At the MACE-MPA-0 (machine-learned potential) level, tetragonal Sr2ZrRuO6 (I4/m) (-1.6% biaxial strain in the (100) plane) shows a mean atomic volume of 13.3 Å^3/atom.

At the SevenNet-l3i5 (machine-learned potential) level, orthorhombic Ti2TaN3 (Immm) shows a mean atomic volume of 10.0 Å^3/atom.

According to DFT (PBEsol), GeSiN2O (P21) has a mean atomic volume of 12.9 Å^3/atom.

At the EAM (force field) level, hexagonal ordered W0.5Mo0.5Co3 (P-6m2) (-2% uniaxial strain along [0001]) shows a mean atomic volume of 12.1 Å^3/atom.

According to DFT (r2SCAN), Mo2P3F3 (Cmmm) (at 3 GPa) has a mean atomic volume of 19.7 Å^3/atom.

According to MACE-MPA-0 (machine-learned potential), monoclinic TaRuO4 (P2_1/c) (+2.4% uniaxial strain along [001]) has a mean atomic volume of 10.6 Å^3/atom.

At the DFT (PBEsol) level, WZ InP shows a mean atomic volume of 25.4 Å^3/atom. As measured, InP (F-43m) has a volume of 25.27 Å³/atom (diffraction).

At the PET-OMat-S (machine-learned potential) level, orthorhombic CuCdZn2O4 (Amm2) shows a mean atomic volume of 14.0 Å^3/atom.

At the DFT (r2SCAN) level, orthorhombic Re3B (Cmcm) (at 9 GPa) shows a mean atomic volume of 12.0 Å^3/atom. Measurements on Re3B (Cmcm) at ambient pressure find a volume of 12.21 Å³/atom (diffraction).

At the DFT (LDA) level, rhombohedral InSbSeTe2 (R3m) shows a mean atomic volume of 28.6 Å^3/atom.

At the PBE+U level, AgFeTi2F11 (C2/m) shows a mean atomic volume of 13.9 Å^3/atom.

According to DFT (PBE), rutile SnO2 has a mean atomic volume of 12.6 Å^3/atom. As measured, SnO2 (P42/mnm) has a volume of 11.92 Å³/atom (diffraction).

At the PET-OMat-S (machine-learned potential) level, rhombohedral HgZnSSe (R3m) (+3% biaxial strain in the (0001) plane) shows a mean atomic volume of 26.2 Å^3/atom.

According to DFT (LDA), tetragonal SnCd3Se3Te (P4mm) has a mean atomic volume of 24.0 Å^3/atom.

At the DFT (PBEsol) level, monoclinic LiCrS2 (C2/m) (+1% uniaxial strain along [001]) shows a mean atomic volume of 15.0 Å^3/atom. In experiments on unstrained LiCrS2 (P-3m1), the volume is 15.57 Å³/atom (diffraction).

According to DFT (PBEsol), rhombohedral Li2TaNbO6 (R-3) has a mean atomic volume of 10.6 Å^3/atom.

According to DFT (PBE), rhombohedral MgNiO2 (R-3m) has a mean atomic volume of 9.4 Å^3/atom.

At the SevenNet-l3i5 (machine-learned potential) level, HfNbNO3 (P21) shows a mean atomic volume of 11.5 Å^3/atom.

According to DFT (LDA), HfCl (R-3m) has a mean atomic volume of 20.3 Å^3/atom.

According to DFT (r2SCAN), tetragonal TaMoC2 (P4/mmm) has a mean atomic volume of 10.8 Å^3/atom.

According to DFT (PBEsol), InGa3Al2P2As4 (P1) (+1% uniaxial strain along [100]) has a mean atomic volume of 22.8 Å^3/atom.

According to PET-OMat-S (machine-learned potential), trigonal InGa3N3As (P3m1) has a mean atomic volume of 15.4 Å^3/atom.

According to DFT (LDA), cubic SrHfO3 has a mean atomic volume of 13.4 Å^3/atom.

According to DFT (r2SCAN), cubic LiZrPt2 (Fm-3m) (at 2 GPa) has a mean atomic volume of 16.1 Å^3/atom.